DFT (PBEsol) gives SbTaO₄ (I4̄m2, No. 119) a V/N of 14.9 Å^3/atom. Experiment gives SbTaO4 (Pnna) a volume of 13.37 Å³/atom (diffraction). DFT (PBEsol) gives Mo₂Co (Fm3̄m, No. 225) (pressure: 2.5 GPa) (remark: not the ground state) a DOS near EF (about ±0.2 eV) of 1.347 states/eV per atom and a mean magnitude of the group velocity on the Fermi surface of 3.264 10⁵ m/s. DFT (PBE) gives Cd₃PbSe₄ (Pm3̄m, No. 221) a formation energy of -0.47 eV atom⁻¹. RPBE gives TaSbSe₅ (I4mm, No. 107) a DOS near EF (about ±0.2 eV) of 0.436 states/eV per atom. DFT (PBE) predicts that TaNbN₂ (P6̄, No. 174) has a V/N of 11.5 Å^3/atom. PBE0@PBE predicts that 4H-ZnS (P63mc) (started as P63mc (form 1)) has a calculated smallest valence-to-conduction band gap at the same k-point of 3.951 eV. In experiments on it, the band gap is 3.85 eV (4H). DFT (PBEsol) predicts that dimolybdenum nitride (Mo₂N) (I4₁/amd, No. 141) (biaxial ε∥ = +3.6%, (001) plane) has a V/N of 12.2 Å^3/atom. Experiment gives unstrained Mo2N (I41/amd) a volume of 11.76 Å³/atom (diffraction). DFT-LDA predicts that MoCo (P4/mmm, No. 123) has a V/N of 12.2 Å^3/atom. PBE0@PBE gives matlockite (PbFCl) (P4/nmm, No. 129) (pressure: 2 GPa) a calculated band gap of 5.18 eV. Measurements on PbFCl (P4/nmm) at ambient pressure find an optical gap of 4.59 eV (single crystal, transmission edge). r2SCAN meta-GGA gives PbHgTe2 (R-3m) (at 2 GPa) a ΔV/V0 of -3.897 %. revTPSS predicts that GeSi5C5Sn (P3m1) (+0.5% biaxial strain in the (0001) plane) has a DOS near EF (about ±0.4 eV) of 0.115 states/eV per atom. PET-OMAD-S+D3(BJ) (machine-learned potential) predicts that rutile (titanium dioxide) (applied [110]–[001] shear of +3.6%) has a strain energy of 4.862 meV/atom and a shear stress σs of 4.241 GPa. HSE06@PBE predicts that GaAlN2 (P3m1) (+1.6% biaxial strain in the (0001) plane) has a calculated smallest valence-to-conduction band gap at the same k-point of 3.961 eV. rSCAN gives LaRe3Si2 (P6/mmm) (+1% biaxial strain in the (0001) plane) (remark: doubtful: the k-mesh, or the interpolation on it, may be too coarse) a DOS near EF (about ±0.2 eV) of 0.754 states/eV per atom. DFT (PBEsol) gives TaOS (Pmn21) a crystallographic density Dx of 8.310 g/cm3, an average nearest-neighbour interatomic distance of 2.105 Å, a cell parameter a of 3.098 Å, a unit-cell edge length b of 5.643 Å, a lattice parameter c of 5.234 Å and an average distance from the S site to its 3 nearest neighbors of 2.423 Å. HSE06@PBE predicts that beta-tin monoselenide (Cmcm, No. 63) (remark: doubtful) has a calculated band gap of 0.59 eV. Experimentally, SnSe (orthorhombic, Pnma) has a band gap of 0.9 eV. SCAN gives V₂PtNiSi₄ (Pm, No. 6) a calculated band gap of 0.00 eV. rigid-ion Morse (force field) predicts that Ba₂SrSn₃O₉ (P3̄m1, No. 164) (remark: without LO-TO splitting) has a maximum zone-center phonon frequency (no LO-TO splitting) of 808 cm-1. revPBE predicts that FeAu₂Cu (C2/m, No. 12) (pressure: 3 GPa) has a DOS near EF (about ±0.2 eV) of 0.683 states/eV per atom, a spin polarization near EF of -62.09 % and a max. atomic spin moment ms of 2.897 μ_B. r2SCAN meta-GGA gives scheelite-type strontium tungstate (biaxial ε∥ = -3%, (001) plane) a hole effective mass mh* harmonically averaged over directions of 2.289 m_0, a strain energy of 14.37 meV/atom and an average in-plane stress (σxx + σyy)/2 (tensile > 0) of -5.225 GPa. MEAM (force field) gives LiMg₂ (P6̄2m, No. 189) a Hill shear modulus of 10.56 GPa, an aggregate Young's modulus Y (VRH) of 27.94 GPa and an energy difference ΔE with respect to the P3̄m1 phase of -12.30 meV/atom. DFT (PBEsol) gives zinc telluride (ZnTe) (F4̄3m, No. 216) (biaxial ε∥ = +2.4%, (001) plane) a V/N of 28.5 Å^3/atom. Experiment gives unstrained ZnTe (F-43m) a volume of 28.22 Å³/atom (diffraction). r2SCAN meta-GGA gives In₄S₃Se₃ (R32, No. 155) (remark: doubtful: the gap is so narrow that the bands may be inverted) an effective mass of electrons of 0.05 m_0. PBE+D3(BJ) gives vanadium(V) oxide (V₂O₅) (P1̄, No. 2) a formation energy of -2.22 eV atom⁻¹. When V2O5 (Pmmn) is measured, the formation enthalpy is -373 kcal/mol (298 K). DFT-LDA predicts that Ru₄CuAl₅ (P6̄m2, No. 187) has a formation energy of -0.39 eV atom⁻¹. MACE-MPA-0 (machine-learned potential) gives Fe₃CoPdNi (Amm2, No. 38) (uniaxial strain ∥ [001]: +0.75%) a V/N of 12.4 Å^3/atom. DFT-LDA predicts that CoCu₃ (R3̄m, No. 166) has a DOS near EF (about ±0.2 eV) of 0.697 states/eV per atom, a mean magnitude of the group velocity on the Fermi surface of 4.214 10⁵ m/s, a spin polarization near EF of -52.72 % and a max. atomic spin moment ms of 1.523 μ_B. DFT (PBE) predicts that HfZr3O8 (Amm2) (+0.75% uniaxial strain along [010]) (remark: doubtful) has a hole effective mass mh* harmonically averaged over directions of 1.546 m_0. PET-OMAD-S+D3(BJ) (machine-learned potential) predicts that monoclinic silver carbonate (biaxial ε∥ = +3%, (100) plane) has a strain energy of 9.474 meV/atom and an average in-plane stress (σxx + σyy)/2 (tensile > 0) of 4.116 GPa. DFT (PBEsol) predicts that SnGe₂SiO₈ (P1̄, No. 2) (biaxial ε∥ = -1%, (001) plane) has a V/N of 9.5 Å^3/atom. DFT (PBE) predicts that In₂AsSb (P4mm, No. 99) (starting from the P4mm structure) has a formation energy of 0.00 eV atom⁻¹. r2SCAN meta-GGA gives AuInTe2 (P3m1) a DOS near EF (about ±0.2 eV) of 0.203 states/eV per atom.